Computed values

Formula; Space group; System; Theory; Remark; Result; expt.
NbZrCN; R3m; on the lattice of VZrCN; GGA-PBEsol; -; "density of states N(E) averaged over approximately E_F ± 0.2 eV 0.295 states/eV per atom; average band velocity magnitude at E_F 7.506 10⁵ m/s"; -
Y4ScInN6; Pm; -; r2SCAN+D3(BJ); doubtful: it includes the strain energy of another functional's geometry; ΔE_mix vs. P2/m Sc5InN6 and P2/m Y5InN6 32.22 meV per atom; -
HfTiN2; Pmma, orthorhombic; -; GGA-PBEsol; -; formation energy per atom -1.8 eV atom⁻¹; -
Na2SrGeBr6; R3, rhombohedral; -; HSE; -; formation energy per atom -1.6 eV atom⁻¹; -
GeBiTe3; R-3, rhombohedral; -; HSE06+D3(BJ); without LO-TO splitting; highest phonon wavenumber at q = 0 (without LO–TO splitting) 301 cm^-1; -
NaAg2ScCl6; R-3, rhombohedral; +1% uniaxial strain along [1-100]; HSE; -; average volume per atom 25 Å^3/atom; -
MgLaAgGe2; F222, orthorhombic; -; r²SCAN; -; "density of states N(E) averaged over approximately E_F ± 0.4 eV 0.416 states/eV per atom; max. Γ phonon freq. (computed cell) 268.1 cm^-1"; -
SrCdF4; I41/a, tetragonal; -; HSE; -; formation energy per atom -3.2 eV atom⁻¹; -
NaLi2Fe3O6; C2/m; -; r²SCAN; -; maximum site-projected spin moment 4.046 Bohr magnetons; -
Li2O; Fm-3m; +0.8% biaxial strain in the (110) plane; AM05; -; average volume per atom 8 Å^3/atom; unstrained Li2O (Fm-3m): volume 8.19 Å³/atom (diffraction)
MgZr3; Pm-3m; -; HSE; -; density of states N(E) averaged over approximately E_F ± 0.2 eV 0.809 states/eV per atom; -
BiSb3S4Se2; Cm, monoclinic; -; rVV10; -; "polycrystalline shear modulus in the Voigt-Reuss-Hill approximation 21.40 GPa; Young's modulus (Voigt–Reuss–Hill average) 53.38 GPa; max. Γ phonon freq. (computed cell) 249.9 cm^-1; Poisson's ratio from the Hill-averaged bulk and shear moduli 0.247"; -
palladium diselenide (PdSe2); P21/c, monoclinic; -; r2SCAN+rVV10; without LO-TO splitting; highest phonon wavenumber at q = 0 (without LO–TO splitting) 262 cm^-1; PdSe2 (orthorhombic puckered pentagonal layered, Pbca): highest zone-centre phonon 271.5 cm⁻¹ (300 K, Raman)
CaGaAlSe2S2; P21, monoclinic; +1.6% biaxial strain in the (010) plane; GGA-PBEsol; doubtful; "mean electronic dielectric constant ε_∞ 5.651; polarization-averaged long-wavelength refractive index 2.377"; -
Sn4HgPbS2Te4; Cm, monoclinic; -; N12; doubtful; m_h* (harmonic average over directions) 0.518 mₑ; -
aluminum arsenide (AlAs); -; -; AFQMC; -; average volume per atom 23 Å^3/atom; volume 22.67 Å³/atom (diffraction)
YInSe3; P3m1, trigonal; -; r2SCAN+rVV10; doubtful: it includes the strain energy of another functional's geometry; formation energy per atom -1.4 eV atom⁻¹; -
Ga5P4As; I-4m2; -; GGA-PBEsol; -; computed bandgap 1.3 eV; Ga5P4As (alloy, F-43m): band gap 2.2 eV (300 K)
BaNb2F6; P-31m, trigonal; -; GGA-PBEsol; -; "elastic stiffness coefficient c44 42.68 GPa; max. Γ phonon freq. (computed cell) 508.8 cm^-1; Poisson's ratio from the Hill-averaged bulk and shear moduli 0.311; polycrystalline longitudinal sound velocity 5.226 km s⁻¹; polycrystalline shear wave velocity 2.737 km s⁻¹; θ_D^el 371.0 K"; -
MoRuIrO6; P3m1, trigonal; -1% biaxial strain in the (0001) plane; PET-OMat-S (machine-learned potential); without LO-TO splitting; highest phonon wavenumber at q = 0 (without LO–TO splitting) 597 cm^-1; -
orthorhombic barium disilicide; Pnma, orthorhombic; -1.6% biaxial strain in the (010) plane; SG4; -; "strain energy per atom 3.164 meV per atom; average in-plane stress (tensile positive) -1.158 GPa"; -
niobium oxyphosphate (NbPO5); P4/nmm, tetragonal; -; r²SCAN; -; average volume per atom 12 Å^3/atom; NbPO5 (P4/n): volume 11.97 Å³/atom (298 K, diffraction)
tetraphosphorus triselenide (P4Se3); R-3m, rhombohedral; -; rVV10; -; computed bandgap 0.0 eV; -
SnGeSiO6; P312; -3% biaxial strain in the (0001) plane; GGA-PBEsol; -; "lowest optical phonon frequency at Γ (imaginary shown as negative) 208.9 cm^-1; mean electronic dielectric constant ε_∞ 4.088; polarization-averaged long-wavelength refractive index 2.022; optical birefringence (extraordinary minus ordinary) 0.001"; -